Simulation summary

GaSn (#194); GGA-PBE; V/N: 25.0 Å³/atom
LiLa4CuO8 (Cmmm), +2.4% uniaxial strain along [100]; PET-MAD-S 1.6 (machine-learned potential); V/N: 13.0 Å³/atom [lab value: unstrained LiLa4CuO8 (Cmmm): volume 12.96 Å³/atom (diffraction)]
Mg6O7Zn (#12), (100) plane strained biaxially by -1%; GGA-PBEsol; V/N: 9.2 Å³/atom
γ-NOTa, (001) plane strained biaxially by +0.8%; r²SCAN; V/N: 13.7 Å³/atom [lab value: unstrained NOTa (C2/m): volume 13.51 Å³/atom (diffraction)]
IrO5W (#38), (001) plane strained biaxially by +1.6%; GGA-PBE; V/N: 13.8 Å³/atom
Al2CoRu (#123); r²SCAN; V/N: 12.3 Å³/atom
Bi2TaSbO8 (Cm), +0.75% biaxial strain in the (010) plane; GGA-PBEsol; V/N: 13.8 Å³/atom
CoNiAl2 (P4/mmm); GGA-PBE; V/N: 11.9 Å³/atom
Ag3Bi2SbSe6 (#164); GGA-PBE; V/N: 24.9 Å³/atom
Bi6NaY (#123); GGA-PBEsol; V/N: 29.0 Å³/atom
Al2BGaN4 (#156); MACE-MPA-0 (machine-learned potential); V/N: 9.7 Å³/atom
cubic barium stannate, initial space group P4mm; MACE-MPA-0+D3(BJ) (machine-learned potential); V/N: 14.4 Å³/atom [lab value: volume 13.87 Å³/atom (diffraction)]
Bi (Im-3m); LDA; V/N: 30.1 Å³/atom [lab value: Bi (R-3m): volume 34.99 Å³/atom (4 K, diffraction)]
PtPd3Ni2Si3 (Amm2); LDA; V/N: 12.7 Å³/atom
ordered Hf0.75Ti0.25O2 (#71), uniaxial strain ∥ [100]: -3%; PET-OMat-S (machine-learned potential); V/N: 12.1 Å³/atom
NiPS4 (#12); rVV10; V/N: 19.5 Å³/atom
FeNi9Pt2 (#123), uniaxial strain ∥ [001]: +1%; PET-OMat-S (machine-learned potential); V/N: 11.8 Å³/atom
anatase HfO2 (I41/amd); SCAN; V/N: 13.7 Å³/atom [lab value: HfO2 (P21/c): volume 11.53 Å³/atom (diffraction)]
hexagonal close-packed lutetium; optB88-vdW; V/N: 28.1 Å³/atom [lab value: volume 29.69 Å³/atom (diffraction)]
Ge2HfN4 (#6); PET-OMat-S (machine-learned potential); V/N: 14.2 Å³/atom
CoNb2Ru3Ti2 (#69), (100) plane strained biaxially by -1.5%; GGA-PBEsol (remark: doubtful); V/N: 14.4 Å³/atom
CoHfNiSi2 (#119), (100) plane strained biaxially by +1.5%; GGA-PBEsol; V/N: 13.3 Å³/atom
Al2As3In (#156), uniaxial strain ∥ [0001]: +0.8%; GGA-PBEsol; V/N: 24.7 Å³/atom
ordered Na0.5Li0.5S (#156); GGA-PBEsol; V/N: 19.0 Å³/atom
FHg2P (#160), at a pressure of 6 GPa; GGA-PBEsol; V/N: 17.3 Å³/atom
Hf3NbO8 (P2/m); PET-OMat-S (machine-learned potential); V/N: 12.6 Å³/atom
Al2LaO6Y (#155), uniaxial strain ∥ [0001]: +2%; GGA-PBE; V/N: 11.0 Å³/atom
ordered Ge1.5Si1.5N4 (#146), (0001) plane strained biaxially by +2.25%; LDA; V/N: 10.5 Å³/atom
indium(I) iodide (#63), uniaxial strain ∥ [010]: -0.8%; PET-OMat-S+D3(BJ) (machine-learned potential); V/N: 35.6 Å³/atom [lab value: unstrained InI (Cmcm): volume 37.20 Å³/atom (diffraction)]
Pb3Si (#115); GGA-PBEsol; V/N: 35.1 Å³/atom
LaLuO3 (P3m1), +0.75% biaxial strain in the (0001) plane; PBE+D3(BJ); V/N: 14.7 Å³/atom
Hf2N5Nb2Ti (#71); GGA-PBE; V/N: 10.9 Å³/atom